Compound & Space group & Method & Result & observed \\
\hline
RbSc5Te8 & C2/m & r²SCAN+rVV10 & C46 5.6 GPa & - \\
MgCrB4 & Pbam & r²SCAN & calculated rate of change of the minimum vertical gap with the natural logarithm of volume 1.41 eV; relative change in magnetic moment per unit volumetric strain, (dM/M)/(dV/V) 1.94; bulk modulus of elasticity 175 GPa & - \\
corundum-type Mg4Ta2O9 & - & r²SCAN & conduction-band effective mass 1.40 m0 & - \\
Ba3Bi4 & Fdd2 & r²SCAN+rVV10 & G-modulus 12.2 GPa; modulus of elasticity 31.8 GPa; Poisson ratio 0.31; calculated density 7.13 g/cc; bulk modulus of elasticity 27.5 GPa; A_U 1.0 & - \\
TiCrB & C2/m & r²SCAN & formation energy per atom -0.49 eV per atom & - \\
MgHfPd3 & Cm & r²SCAN & Bader partial charge averaged over Mg sites 1.57 e; Bader partial charge averaged over Hf sites 1.65 e; Bader partial charge averaged over Pd sites -1.07 e & - \\
La2CuN & Cmcm & r²SCAN & PDOS(E_F) of lanthanum 5d orbitals per eV per atom of La 0.90; PDOS(E_F) of lanthanum 4f orbitals per eV per atom of La 0.10; PDOS(E_F) of copper 3d orbitals per eV per atom of Cu 0.10; PDOS(E_F) of nitrogen 2p orbitals per eV per atom of N 0.12 & - \\
CaTi2Sb2O & P4/mmm & r²SCAN & atomic volume 21.2 Å3/atom & - \\
KUI2Br8 & P-1 & r²SCAN+rVV10 & local magnetic moment on U 1.20 Bohr magnetons & - \\
V2CSb & P63/mmc & r²SCAN & largest local spin moment inside an integration sphere 0.69 Bohr magnetons & - \\
V8Cr2Ir & C2/m & r²SCAN & Bader partial charge averaged over V sites 0.41 e; Bader partial charge averaged over Cr sites -0.50 e; Bader partial charge averaged over Ir sites -2.27 e & - \\
BaIn2HfF8 & P2/m & r²SCAN & b-axis hole mass m_h,b 0.90 m0; hole effective mass at 9° from the normal to the bc plane 1.7 m0; effective mass of holes at 9° to the c-axis 8.0 m0 & - \\
Sc8Ga2Bi & C2/m & r²SCAN & magnetic moment per atom 0.00 μB/atom & - \\
AgPF6 & R-3m & r²SCAN+rVV10 & energy above hull (E_hull) 0.0 meV atom⁻¹; atomization energy per atom 3.99 eV per atom; calculated density 4.59 g/cc & - \\
Cs & Fm-3m & r²SCAN & atomic volume 124.5 Å3/atom & Cs (Im-3m): volume 111.66 Å³/atom (78 K, diffraction) \\
Ca2TiVO6 & P21/c & r²SCAN+U shifted to the HSE06 gap & calculated onset–gap separation (E_onset − E_gap) 0.27 eV; photon energy hν at the 10 per micron onset of direct absorption 2.64 eV; direct optical absorption coefficient α at λ = 589 nm 0.00 per μm; ideal solar conversion efficiency of a 0.5 micron thick PV cell without phonon-assisted absorption 12.3 % & - \\
Ba2SrAl & P4/mmm & r²SCAN & Bader partial charge averaged over Ba sites 0.89 e; Bader partial charge averaged over Sr sites -0.16 e; Bader partial charge averaged over Al sites -1.62 e & - \\
TaVMn4 & F-43m & r²SCAN & Bader partial charge averaged over Ta sites 0.66 e; Bader partial charge averaged over V sites 0.83 e; Bader partial charge averaged over Mn sites -0.37 e & - \\
NaCr(CO3)(SO4) & P21 & r²SCAN+U & energy separation to the next valence band of the same spin 0.04 eV & - \\
Sc6GaP2Se3 & C2/m & r²SCAN & Im ε_inter at ħω = 3 eV 8.2; Im ε_inter at ħω = 5 eV 8.6 & - \\
MgIrTaO6 & P42nm & r²SCAN & number of electrons in occupied 5d states per Ir atom 6.3; Ir 5d-band center vs. VBM (occupied states) -4.18 eV; number of electrons in occupied 5d states per Ta atom 2.3; Ta 5d-band center vs. VBM (occupied states) -4.87 eV; number of electrons in occupied 2p states per O atom 5.0; O 2p-band center vs. VBM (occupied states) -3.73 eV & - \\
Sr2Sn(OH)8 & P21/c & r²SCAN shifted to the HSE06 gap & b-axis refractive index at 589 nm 1.65; refractive index at 589 nm at 28° to the c axis 1.65; refractive index at 589 nm for light polarized at 51° to a 1.66 & - \\
RbPbYO3 & P21/m & r²SCAN+rVV10 & m_e* along a 0.84 m0; effective mass of electrons along the crystallographic b axis 1.0 m0; m_e* (⊥ ab) 13 m0 & - \\
CaLaSn2 & Amm2 & r²SCAN & ρ × λ (worst axis) 69.2 ×10⁻¹⁶ Ω m² & - \\